{"compound": "Zr-Ta-Ga compound ZrTa2Ga9", "space_group": "C2/m, #12", "system": "(100) slab, t_film = 20.7 Å", "method": "PBEsol", "near-Fermi-level density of states (DOS, window half-width ≈ 0.2 eV) [states/eV per atom]": 0.344}
{"compound": "NbTi3C4", "space_group": "Pmmm", "system": "Si substituting for C (site 3 of 3), 1 in 16", "method": "PBEsol", "a-axis lattice constant [Å]": 3.097, "lattice constant b [Å]": 4.401, "c-axis lattice parameter [Å]": 6.188, "avg. dopant–NN distance (6 neighbors) [Å]": 2.345, "volumetric strain based on volume per atom [%]": 3.356}
{"compound": "BiSbSeTe2", "space_group": "R3m, #160", "system": "isolated sheet, 1-layer", "method": "r2SCAN", "remark": "doubtful", "ionization potential [eV]": 5.25}
{"compound": "TiSn2Se6 (titanium tin selenide)", "space_group": "P-3m1, #164", "system": "neutral Se-site vacancy (V_Se) (site 1 of 3), 36-atom supercell, elemental reference states", "method": "LDA", "remark": "doubtful: the cells may differ in a second way, such as a distortion that only some of them made, so their differences needn't come from the stated change", "energy of formation [eV]": 1.28}
{"compound": "L12 CoNi3", "system": "neutral H in an interstitial position (H_i), 32-atom simulation cell", "method": "r2SCAN", "near-Fermi-level density of states (DOS, window half-width ≈ 0.4 eV) [states/eV per atom]": 1.227, "spin polarization near the Fermi level [%]": -79.10, "total spin magnetic moment of the cell [μB]": 32.4, "largest local spin magnetic moment μ_spin [μB]": 1.998}
{"compound": "YScTa2O8", "space_group": "P2", "method": "r2SCAN", "ρ_calc [g/cc]": 7.054, "average nearest-neighbour interatomic distance [Å]": 1.968, "a-axis lattice constant [Å]": 4.973, "lattice constant b [Å]": 5.685, "c-axis lattice parameter [Å]": 5.201, "interaxial angle β in the conventional cell [degrees]": 93.25}
{"compound": "Hf3Ni2Si3", "space_group": "Cmcm", "system": "neutral Hf interstitial, 48-atom cell", "method": "LDA", "maximum atomic displacement in the host lattice [Å]": 2.638}
{"compound": "W2GeSi3", "space_group": "Amm2, #38", "system": "neutral Si-site vacancy (V_Si) (next to 3 Ge, 2 Si and 5 W), 36-atom supercell, elemental reference states", "method": "PBE", "energy of formation [eV]": 1.87}
{"compound": "anatase HfO2", "space_group": "I4_1/amd, #141", "system": "(100) slab, t_film = 7.9 Å", "method": "PBEsol", "computed band gap [eV]": 4.18, "experimental value": "bulk HfO2 (monoclinic, P21/c): band gap = 5.8 eV"}
{"compound": "K2NiO2", "space_group": "I4/mmm", "method": "HSE06", "computed band gap [eV]": 3.69}
{"compound": "TaNb2P3 (tantalum niobium phosphide)", "space_group": "P-6m2, #187", "system": "(11-20) slab, t_film = 10.0 Å", "method": "r2SCAN", "computed band gap [eV]": 0.00}
{"compound": "BN", "space_group": "P-6m2, #187", "method": "rev-vdW-DF2", "E_form [eV atom⁻¹]": -1.37, "experimental value": "BN (hexagonal (graphite-like), P63/mmc): formation enthalpy = -254 kJ/mol, or -1.32 eV/atom"}
{"compound": "InAlPAs", "space_group": "R3m, #160", "system": "(11-20) slab, t_film = 8.2 Å", "method": "PBE", "electron affinity [eV]": 3.94}
{"compound": "rock-salt CsF", "system": "(110) slab, t_film = 17.1 Å", "method": "PBEsol", "surface energy γ [J/m2]": 0.26}
{"compound": "TiMo2IrO8 (titanium molybdenum iridium oxide)", "space_group": "P2/m, #10", "method": "RPBE", "remark": "doubtful: it includes the strain energy of another functional's geometry", "E_form [eV atom⁻¹]": -1.67}
{"compound": "Te8I", "space_group": "P1, #1", "system": "near configuration", "method": "PET-OMat-S+D3(BJ) (machine-learned potential)", "remark": "doubtful: it relaxed to a cell whose proportions differ from the given one's by over 8%", "pair interaction energy E_int (negative values indicate attraction) [eV]": -0.096}
{"compound": "In2SeS", "space_group": "R3m", "system": "sheet, 3 layers", "method": "LDA", "remark": "doubtful", "ionization potential [eV]": 5.69}
{"compound": "SnGeTe2", "space_group": "R3m, #160", "method": "HSE06", "computed largest gap near EF [eV]": 0.438, "computed HOMO-LUMO gap [eV]": 0.438}
{"compound": "Ga4Se3S", "space_group": "P3m1, #156", "system": "at a (0001) biaxial strain of -2.4%", "method": "PBE+D3(BJ)", "a-axis lattice constant [Å]": 3.639, "c-axis lattice parameter [Å]": 15.95}
{"compound": "PtSi4", "space_group": "P4/nbm", "system": "(101) surface, 7.3 Å film", "method": "PBE", "surface energy γ [J/m2]": 0.76}
{"compound": "Ti4MoWNi2Si8", "space_group": "Cm, #8", "method": "PBE", "E_form [eV atom⁻¹]": -0.42}
{"compound": "GeSi5N8", "space_group": "R-3m, #166", "system": "Sb on the Ge site (Sb_Ge), 1/4 substitution", "method": "r2SCAN", "remark": "doubtful", "total spin magnetic moment of the cell [μB]": 0.333, "largest local spin magnetic moment μ_spin [μB]": 0.044}
{"compound": "O3-NaRhO2", "space_group": "R-3m, #166", "system": "Mg on the Na site (Mg_Na), doped with 25% magnesium and biaxially strained by -3% in the (0001) plane", "method": "PBEsol", "c-axis lattice parameter [Å]": 15.43, "avg. dopant–NN distance (6 neighbors) [Å]": 2.138, "volumetric strain based on volume per atom [%]": -2.263}
{"compound": "Cu", "space_group": "Fm-3m", "system": "(111) surface, 8.4 Å film", "method": "MEAM (force field)", "surface energy γ [J/m2]": 1.17, "experimental value": "Cu (Fm-3m): mean surface energy = 1.65 J/m²"}
{"compound": "FeSi-type CrSi", "method": "PBE", "near-Fermi-level density of states (DOS, window half-width ≈ 0.2 eV) [states/eV per atom]": 1.028, "spin polarization near the Fermi level [%]": 9.87, "largest local spin magnetic moment μ_spin [μB]": 0.422}
{"compound": "TaMoS4 (tantalum molybdenum sulfide)", "space_group": "P-6m2, #187", "system": "Cl on the S site (Cl_S) (next to 3 Ta), doped with 6.25% chlorine and biaxially strained by -1% in the (0001) plane", "method": "PBE+D3(BJ)", "a-axis lattice constant [Å]": 3.194, "c-axis lattice parameter [Å]": 12.10, "avg. dopant–NN distance (3 neighbors) [Å]": 2.529, "volumetric strain based on volume per atom [%]": 0.562}
{"compound": "reidite (ZrSiO4)", "space_group": "I4_1/a, #88", "system": "(001) slab, t_film = 5.3 Å", "method": "HSE06@PBE", "computed band gap [eV]": 6.12, "experimental value": "bulk ZrSiO4 (I41/amd): band gap = 7.1 eV (estimate from synchrotron-excited luminescence spectra)"}
{"compound": "jadeite (NaAlSi2O6)", "space_group": "C2/c, #15", "method": "PBE", "ρ_calc [g/cc]": 3.216, "average nearest-neighbour interatomic distance [Å]": 1.730, "a-axis lattice constant [Å]": 9.562, "lattice constant b [Å]": 8.665, "c-axis lattice parameter [Å]": 5.292, "interaxial angle β in the conventional cell [degrees]": 107.8, "experimental value": "density = 3.34 g/cm³ (jadeite, natural jade), a = 9.428, b = 8.565, c = 5.226 Å (single crystal, single-crystal X-ray diffraction, on the paper's own axes)"}
{"compound": "InBP2", "space_group": "P3m1", "method": "MACE-MPA-0 (machine-learned potential)", "E_form [eV atom⁻¹]": 0.16}
{"compound": "α-Si3N4", "system": "C on the N site (C_N) (site 4 of 4), 1/16 substitution", "method": "PBE", "remark": "doubtful", "total spin magnetic moment of the cell [μB]": 1}
{"compound": "HfTiO4 (hafnium titanium oxide)", "space_group": "P2_1, #4", "method": "WC", "remark": "doubtful: it includes the strain energy of another functional's geometry", "E_form [eV atom⁻¹]": -3.30, "experimental value": "HfTiO4 (orthorhombic alpha-PbO2 type, disordered, Pbcn): formation enthalpy = -2034 kJ/mol, or -3.513 eV/atom (powder, 298 K, oxide-melt solution calorimetry with tabulated oxide enthalpies)"}
{"compound": "Cs-K-Ag-Bi compound CsK3Ag2Bi2", "space_group": "Pm, #6", "method": "PBEsol", "energy relative to the composition-weighted average of K2AgBi and Cs2AgBi in their Cmcm forms [meV atom⁻¹]": 10.66}